A (11-20) slab of CdSnSb2 (space group P3m1, #156) (4.6 Å film) was studied in DFT-PBEsol, where its calculated direct gap Eg,dir equals 0.950 eV.

Ga substituting for Ge in WGeSi (space group I4mm) (1 in 9) was studied in DFT-PBE, where its substitutional energy equals -0.2 eV.

Within hybrid DFT (HSE06), a (100) slab of PbSi2C3 (space group Imm2, #44) (9.8 Å film) is found to have an electron affinity (EA) of 4.6 eV.

Within PBE0+D3(BJ), a neutral oxygen monovacancy (2-fold site) in BaAl2B2O7 (space group R32, #155) (48-atom cell) is found to have a calculated maximum gap around the Fermi energy of 5.349 eV and a calculated electronic gap between occupied and empty levels of 5.349 eV. Experimentally, undoped BaAl2B2O7 (R32) has an optical gap of 6.19 eV.

Within DFT-PBE, a (11-20) slab of KHgSb (space group P6_3/mmc, #194) (9.6 Å film) is found to have an E_surf of 0.3 J/m^2.

A neutral arsenic monovacancy in rock-salt AlAs (54-atom cell, Al-rich) was studied in DFT (LDA) (remark: doubtful: it includes the strain energy of another functional's geometry), where its ΔEf equals 0.7 eV.

A (001) slab of C54 TiGe2 (6.6 Å film) was studied in PET-OMat-S (machine-learned potential), where its E_surf equals 1.4 J/m^2.

A 2D slab of W2Se3S (space group Cm, #8) (2 layers) was studied in DFT (LDA), where its calculated direct gap Eg,dir equals 1.279 eV.

A (11-20) slab of NaLaOSe (space group R3m, #160) (10.0 Å film) was studied in DFT-PBE, where its VBM depth below vacuum equals 4.2 eV.

Within PET-OMAD-S (machine-learned potential), In6P4AsSb (space group Cm, #8) is found to have a modulus of rigidity (Hill average) of 26.31 GPa, a Young's modulus E in the Hill approximation of 68.39 GPa, a Poisson's ratio from the Hill-averaged bulk and shear moduli of 0.300 and a theoretical Vickers hardness (Hv, empirical model) of 3.973 GPa.

Within PBE0@PBE, BaMgC2O6 (space group R-3m) is found to have a calculated E_gap of 7.0 eV.

Within DFT-PBEsol, a (100) slab of SrCu2Ge2 (space group I4/mmm, #139) (8.4 Å film) is found to have a work function Φ of 4.0 eV.